First-principles data

formula	symmetry	case	expt.	theory	result
α-titanium	-	-	volume 17.64 Å³/atom (diffraction)	WC	atomic volume 16.7 Å³/atom
defect chalcopyrite mercury gallium selenide	-	ε_biax = -2% in the (110) plane	-	WC	mh* (harmonic average over directions) 0.233 m_0
silver phosphide (Ag3P)	Pmm2	-	-	PBEsol	density of states within about 0.2 eV of the Fermi energy 0.304 states/eV per atom
Cd3SiGe2N6	C2/m	-	-	LDA	effective mass of electrons 0.16 m_0